Ga₂BP₃ (space group P3m1) was studied in DFT (PBEsol), where its K0 equals 100 GPa.

Within MACE-MPA-0 (machine-learned potential), ReBa₂LiO₆ (space group Fm3̄m) (on the lattice of LiSr2ReO6) is found to have a K0 of 140 GPa.

Within MACE-MPA-0 (machine-learned potential), AlGa₃Zn₂O₈ (space group R3̄m) is found to have a K0 of 170 GPa.

wurtzite CdSe (space group P6₃mc) was studied in PBE+rVV10L, where its K0 equals 48 GPa. Experimentally, CdSe (P63mc) has a bulk modulus of 55 GPa.

Within DFT (PBE), In₃Lu (space group Pm3̄m) is found to have a K0 of 55 GPa.

Within DFT-LDA, Hg₅CdTe₆ (space group C2) is found to have a K0 of 35 GPa.

Al3Se2S (space group Cm) was studied in PET-OMat-S+D3(BJ) (machine-learned potential), where its K0 equals 29 GPa.

Within rigid-ion Morse (force field), TiMgO₃ (space group C2/c) is found to have a K0 of 72 GPa. In experiments on TiMgO3 (R-3), the bulk modulus is 161 GPa (single crystal, high-pressure single-crystal X-ray diffraction).

FeSi-type RuSi (space group P213) was studied in PET-OMat-S (machine-learned potential), where its K0 equals 192 GPa.

Sc (space group Im-3m) was studied in r2SCAN meta-GGA, where its K0 equals 55 GPa. As measured, Sc (hexagonal, P63/mmc) has a bulk modulus of 56.6 GPa.

Within SevenNet-0 (machine-learned potential), Sc2InGaO6 (space group P1) (P1 order with 57% unlike pairs) is found to have a K0 of 118 GPa.

Within DFT-LDA, SiC₇ (space group P4̄3m) is found to have a K0 of 362 GPa.

Nb₂CaSrO₆ (space group Fm3̄m) was studied in DFT (PBEsol), where its K0 equals 191 GPa.

Within DFT (PBE), CsCl-type PtHf is found to have a K0 of 186 GPa.

Within r2SCAN meta-GGA, Ni₂MnSi (space group Fm3̄m) is found to have a K0 of 195 GPa.

TiHfSrBaO₆ (space group P4/mmm) was studied in MACE-MPA-0+D3(BJ) (machine-learned potential), where its K0 equals 171 GPa.

Al₄PAs₃ (space group Amm2) was studied in DFT (PBEsol), where its K0 equals 76 GPa.

stannite-type ZnCu₂GeS₄ was studied in DFT (PBEsol), where its K0 equals 86 GPa.

Within SevenNet-0 (machine-learned potential), CoW₇ (space group C2/m) (remark: not the ground state) is found to have a K0 of 302 GPa.

InAgTe₂ (space group P4̄m2) was studied in PET-MAD-S 1.6 (machine-learned potential), where its K0 equals 41 GPa. When InAgTe2 (I-42d) is measured, the bulk modulus is 34.01 GPa (powder).

AlRhRu (space group Pmmm) was studied in SevenNet-0 (machine-learned potential), where its K0 equals 191 GPa.

AgAu₂Co (space group Pmm2) was studied in MACE-MPA-0 (machine-learned potential), where its K0 equals 125 GPa.

Within MACE-MPA-0 (machine-learned potential), MoSnS₄ (space group Imma) is found to have a K0 of 34 GPa.

Within PET-OMat-S+D3(BJ) (machine-learned potential), Sc2O3 (space group P-3m1) is found to have a K0 of 178 GPa. Experiment gives Sc2O3 (Ia-3) a bulk modulus of 189 GPa (powder, equation of state).